DFT results

crystal, symmetry, system, method, remark, work function Φ [eV], experiment
Ir-Cu-Al compound IrCuAl₄, R-3m, "(11-20) surface plane, thickness t = 8.3 Å", r2SCAN meta-GGA, -, 4.55, -
KMnFeAs₂ (potassium manganese iron arsenide), Cmme, "(110) surface plane, thickness t = 4.9 Å", DFT (PBEsol), -, 3.74, -
PtPdTe₄ (platinum palladium telluride), P2₁/c, "(010) surface plane, thickness t = 10.2 Å", DFT-LDA, -, 4.70, -
AuCrS₂ (gold chromium sulfide), R-3m, "(11-20) surface plane, thickness t = 3.6 Å", DFT (PBE), -, 5.18, -
Ni-Al compound NiAl, P2₁3, "(001) surface plane, thickness t = 4.6 Å", DFT (PBE), -, 4.49, "NiAl (CsCl structure (B2), Pm-3m): work function 4.81 eV ((110) face, photoemission low-energy cutoff)"
ordered Sc₀.₆In₀.₄N(100) surface, C2/m, thickness t = 18.4 Å, DFT (PBEsol), -, 5.12, -
HfN (hafnium nitride), P6₃/mmc, "(10-10) surface plane, thickness t = 10.9 Å", DFT (PBE), -, 3.85, HfN (Fm-3m): work function 3.7 eV
HfNbSe₄ (hafnium niobium selenide), P2/m, "free-standing 2D crystal, 1L", PBE+D3(BJ), -, 4.97, -
NbCrC (niobium chromium carbide), P4/nmm, "(100) surface plane, thickness t = 6.2 Å", r2SCAN meta-GGA, doubtful, 3.84, -
O3-NaCoO₂(11-20) surface, -, thickness t = 5.8 Å, DFT (PBEsol), -, 3.35, -
BN, -, "(110) film, about 9 Å thick, with In for the outermost B", AM05, -, 4.03, -
ZnGePAs(11-20) surface, R3m, thickness t = 6.0 Å, DFT (PBE), -, 5.19, -
WC-type NbN(11-20) surface, -, thickness t = 5.9 Å, DFT (PBE), -, 4.06, NbN (phase not stated): work function 3.92 eV
MoAlSi (molybdenum aluminum silicide), P3₂12, "(0001) surface plane, thickness t = 4.4 Å", DFT-LDA, doubtful, 4.57, -
TiTaC (titanium tantalum carbide), P3m1, "(11-20) surface plane, thickness t = 9.2 Å", r2SCAN meta-GGA, -, 3.37, -
Ag-Zr compound AgZr₂, I4/mmm, "(001) surface plane, thickness t = 6.1 Å", DFT (PBE), -, 3.72, -
beta-Co(111) surface, -, thickness t = 10.0 Å, DFT (PBEsol), -, 5.19, "Co (fcc, Fm-3m): work function 5 eV"
LaIrGe₃ (lanthanum iridium germanide), I4mm, "(100) surface plane, thickness t = 4.5 Å", r2SCAN meta-GGA, -, 4.26, -
Fe, -, "(110) film, about 14 Å thick, with Ru for the outermost Fe", DFT (PBEsol), -, 5.31, -
ordered Ta₀.₅Nb₀.₅C(11-20) surface, P-6m2, thickness t = 7.4 Å, DFT (PBE), -, 4.06, -
HfZr₂N₃ (hafnium zirconium nitride), I4/mmm, "(110) surface plane, thickness t = 6.9 Å", DFT (PBE), -, 2.21, -
ilmenite-type CoTiO₃(0001) surface, -, thickness t = 4.7 Å, DFT (PBE), -, 5.32, -
Ru-Cu-Al compound Ru₂Cu₃Al₅, C2/m, "(110) surface plane, thickness t = 11.9 Å", DFT (PBEsol), -, 4.56, -
Hf₆CN₅(100) surface, C2/m, thickness t = 20.3 Å, DFT (PBEsol), -, 2.34, -